When Zr₄Mo₄SiGe₃ [Pm, #6] is calculated with r2SCAN meta-GGA, the average volume per atom is 17.3 Å³ per atom. We ran BKS (force field) on SiO2 [Ia-3d] (-0.75% biaxial strain in the (111) plane) and found that its average volume per atom is 17.6 Å³ per atom. As measured, unstrained SiO2 (P3121) has a volume of 12.56 Å³/atom (diffraction). When orthorhombic SiSe2 [Ibam] is calculated with rev-vdW-DF2, the average volume per atom is 27.7 Å³ per atom. Measurements on it find a volume of 28.25 Å³/atom (diffraction). When AgNCO [Pm, #6] is calculated with HSE06+D3, the average volume per atom is 14.9 Å³ per atom. When Sc₄CP₂ [I4/mmm, #139] is calculated with r²SCAN+SOC, the average volume per atom is 17.8 Å³ per atom. When Pt7Cu [Fm-3m] (+1% uniaxial strain along [111]) is calculated with r2SCAN meta-GGA, the average volume per atom is 15.0 Å³ per atom. When unstrained Pt7Cu (Fm-3m) is measured, the volume is 14.77 Å³/atom (diffraction). When MoCoNi₂Si₅ [Imm2, #44] is calculated with GFN1-xTB (tight binding), the average volume per atom is 15.5 Å³ per atom. We ran TM on AgCdSeF [P4/nmm] and found that its average volume per atom is 17.2 Å³ per atom. We ran PET-OMat-S (machine-learned potential) on Pb₃Zn₂Se₂Te₃ [R3m, #160] and found that its average volume per atom is 30.0 Å³ per atom. We ran r2SCAN meta-GGA on Si₂SO₃ [Cc, #9] (P1-type order, 54% pairs of dissimilar atoms) and found that its average volume per atom is 16.0 Å³ per atom. When TaP [I41md] (+3% biaxial strain in the (100) plane) is calculated with DFT-LDA, the average volume per atom is 15.7 Å³ per atom. When SrPbMo₂O₈ [I-4, #82] (ε_[001] = +0.8%, uniaxial) is calculated with OFR2, the average volume per atom is 14.6 Å³ per atom. When cupric oxide [Cmce, #64] (ε_[100] = +1%, uniaxial) is calculated with GGA-PBEsol, the average volume per atom is 10.1 Å³ per atom. As measured, unstrained CuO (C2/c) has a volume of 10.11 Å³/atom (diffraction). When GeBr4 [I-42m] (at 1.5 GPa) is calculated with r²SCAN+D3(BJ), the average volume per atom is 30.1 Å³ per atom. As measured, GeBr4 (P21/c) at ambient pressure has a volume of 34.68 Å³/atom (93 K, diffraction). When copper zinc silicon selenide [Pmn2₁, #31] (0.5 GPa) is calculated with MACE-MPA-0 (machine-learned potential), the average volume per atom is 21.7 Å³ per atom. We ran SevenNet-l3i5 (machine-learned potential) on CoNi₅ [Cmmm, #65] and found that its average volume per atom is 10.8 Å³ per atom.